{"compound": "Cs2CaFeZr2F14", "space_group": "Amm2", "system": "element: Fe", "method": "PET-OMat, harmonic (on a structure that the potential relaxed and DFT didn't)", "lowest optical phonon at Γ (negative if imaginary) by a learned potential [cm⁻¹]": 29, "highest phonon at Γ without the LO shift by a learned potential [cm⁻¹]": 566, "lowest phonon among the waves that double the cell (negative if imaginary) by a learned potential [cm⁻¹]": -23, "most imaginary phonon (negative, or 0 if there is none) by a learned potential [cm⁻¹]": -23, "top of the phonon spectrum by a learned potential [cm⁻¹]": 576}
{"compound": "Ce4Ni15Al5", "space_group": "Cmmm", "method": "a learned potential, harmonic, on a structure that the potential relaxed and DFT didn't", "lowest optical phonon at Γ (negative if imaginary) by a learned potential [cm⁻¹]": 48, "highest phonon at Γ without the LO shift by a learned potential [cm⁻¹]": 478, "lowest phonon among the waves that double the cell (negative if imaginary) by a learned potential [cm⁻¹]": 24, "most imaginary phonon (negative, or 0 if there is none) by a learned potential [cm⁻¹]": 0, "top of the phonon spectrum by a learned potential [cm⁻¹]": 484, "mean phonon frequency by a learned potential [cm⁻¹]": 186}
{"compound": "BaSrI4", "space_group": "P-6", "method": "a learned potential, harmonic, on a structure that the potential relaxed and DFT didn't", "lowest optical phonon at Γ (negative if imaginary) by a learned potential [cm⁻¹]": 15, "highest phonon at Γ without the LO shift by a learned potential [cm⁻¹]": 140, "lowest phonon among the waves that double the cell (negative if imaginary) by a learned potential [cm⁻¹]": 25, "most imaginary phonon (negative, or 0 if there is none) by a learned potential [cm⁻¹]": 0, "top of the phonon spectrum by a learned potential [cm⁻¹]": 146, "mean phonon frequency by a learned potential [cm⁻¹]": 75}
{"compound": "Na2Co5I12", "space_group": "P2/m", "method": "PET-OMat, harmonic (on a structure that the potential relaxed and DFT didn't)", "lowest optical phonon at Γ (negative if imaginary) by a learned potential [cm⁻¹]": 10, "highest phonon at Γ without the LO shift by a learned potential [cm⁻¹]": 169, "lowest phonon among the waves that double the cell (negative if imaginary) by a learned potential [cm⁻¹]": 2, "most imaginary phonon (negative, or 0 if there is none) by a learned potential [cm⁻¹]": 0, "top of the phonon spectrum by a learned potential [cm⁻¹]": 169, "mean phonon frequency by a learned potential [cm⁻¹]": 84}
{"compound": "C2NCl5", "space_group": "P21/m", "method": "PET-MAD, harmonic (on a structure that the potential relaxed and DFT didn't)", "lowest optical phonon at Γ (negative if imaginary) by a learned potential [cm⁻¹]": 5, "highest phonon at Γ without the LO shift by a learned potential [cm⁻¹]": 2196, "lowest phonon among the waves that double the cell (negative if imaginary) by a learned potential [cm⁻¹]": 5, "most imaginary phonon (negative, or 0 if there is none) by a learned potential [cm⁻¹]": 0, "top of the phonon spectrum by a learned potential [cm⁻¹]": 2199, "mean phonon frequency by a learned potential [cm⁻¹]": 349}
{"compound": "RbAu3S2", "space_group": "P-3m1", "system": "element: Rb", "method": "a learned potential, harmonic, on a structure that the potential relaxed and DFT didn't", "lowest optical phonon at Γ (negative if imaginary) by a learned potential [cm⁻¹]": 48, "highest phonon at Γ without the LO shift by a learned potential [cm⁻¹]": 352, "lowest phonon among the waves that double the cell (negative if imaginary) by a learned potential [cm⁻¹]": 25, "most imaginary phonon (negative, or 0 if there is none) by a learned potential [cm⁻¹]": 0, "top of the phonon spectrum by a learned potential [cm⁻¹]": 359, "mean phonon frequency by a learned potential [cm⁻¹]": 141}
{"compound": "LaTiO3", "space_group": "R-3c", "method": "a learned potential, harmonic, on a structure that the potential relaxed and DFT didn't", "lowest optical phonon at Γ (negative if imaginary) by a learned potential [cm⁻¹]": 56, "highest phonon at Γ without the LO shift by a learned potential [cm⁻¹]": 699, "lowest phonon among the waves that double the cell (negative if imaginary) by a learned potential [cm⁻¹]": -40, "most imaginary phonon (negative, or 0 if there is none) by a learned potential [cm⁻¹]": -51, "top of the phonon spectrum by a learned potential [cm⁻¹]": 699, "expt.": "LaTiO3 (Pnma): highest zone-centre phonon = 655 cm⁻¹ (300 K, polarized micro-Raman)"}
{"compound": "Ba4Fe3O7", "space_group": "Immm", "system": "element: Fe", "method": "PET-OMat, harmonic (on a structure that the potential relaxed and DFT didn't)", "lowest optical phonon at Γ (negative if imaginary) by a learned potential [cm⁻¹]": 49, "highest phonon at Γ without the LO shift by a learned potential [cm⁻¹]": 473, "lowest phonon among the waves that double the cell (negative if imaginary) by a learned potential [cm⁻¹]": 25, "most imaginary phonon (negative, or 0 if there is none) by a learned potential [cm⁻¹]": 0, "top of the phonon spectrum by a learned potential [cm⁻¹]": 500, "mean phonon frequency by a learned potential [cm⁻¹]": 217}